- 8H-ZnS [P6₃mc], -0.8% biaxial strain in the (11-20) plane: Stillinger-Weber (force field) average volume per atom 19.6 Å^3/atom [experiment: unstrained ZnS (8-layer polytype, P63mc): volume = 19.71 Å³/atom (diffraction)]
- tetragonal NiMn₂CoFe₂ [P4mm]: DFT-HSE06 (remark: doubtful: it relaxed to a cell whose proportions differ from the given one's by over 8%) average volume per atom 13.5 Å^3/atom